Simulation summary

Q: What does PW91 give for cubic BaZrO3 (space group Pm-3m) (+1.6% biaxial strain in the (110) plane)?
A: The volume is 15 Å³/atom.
Measurements on unstrained BaZrO3 (Pm-3m) find a volume of 14.73 Å³/atom (diffraction).

Task: estimate the PET-OMat-S (machine-learned potential) result for the titanium iridium platinum silicide Ti₂IrPtSi₄ (space group Pm, #6).
Answer: volume 15 Å³/atom

Q: What does PET-OMAD-S (machine-learned potential) give for Sr3ZrTi2O9 (space group P-3m1) (+1.5% biaxial strain in the (11-20) plane)?
A: The volume is 13 Å³/atom.

Q: What does GFN1-xTB (tight binding) give for In₄N₃As (space group Pmm2, #25)?
A: The volume is 19 Å³/atom.

Task: estimate the Stillinger-Weber (force field) result for Zn₆S₂Se₃Te (space group Cm, #8) (ε_[010] = -3.6%, uniaxial).
Answer: volume 23 Å³/atom

Task: estimate the EAM (force field) result for intermetallic Fe₄Co₃Pd (space group Im-3m, #229).
Answer: volume 12 Å³/atom

Q: What does DFT-PBEsol give for intermetallic Ag₂AuAl (space group P3m1, #156) (at 2.5 gigapascals)?
A: The volume is 16 Å³/atom.

Q: What does DFT-PBE give for Ni2HfMnO6 (space group R3) (remark: not the ground state)?
A: The volume is 10 Å³/atom.

Task: estimate the MACE-MPA-0 (machine-learned potential) result for Nb2Ru3Co3 (space group P-4m2).
Answer: volume 14 Å³/atom

Task: estimate the SevenNet-0 (machine-learned potential) result for Cd₄SeTe₃ (space group R3m, #160).
Answer: volume 35 Å³/atom

Q: What does DFT-PBE give for Sn6TeS2Se3 (space group Cm)?
A: The volume is 30 Å³/atom.

Q: What does PBE+U give for the rubidium magnesium manganese fluoride RbMg₃MnF₉ (space group P-6c2, #188)?
A: The volume is 19 Å³/atom.

Q: What does DFT-r2SCAN give for the gallium niobium carbide GaNbC₂ (space group P6₃mc, #186)?
A: The volume is 13 Å³/atom.

Task: estimate the GFN1-xTB (tight binding) result for the gallium aluminum phosphide GaAl₂P₃ (space group Imm2, #44).
Answer: volume 22 Å³/atom

Task: estimate the MACE-MPA-0 (machine-learned potential) result for Si2CO6 (space group C222).
Answer: volume 12 Å³/atom

Q: What does DFT-PBE give for hexagonal diamond silicon?
A: The volume is 20 Å³/atom.
When Si (Fd-3m) is measured, the volume is 20.02 Å³/atom (298 K, diffraction).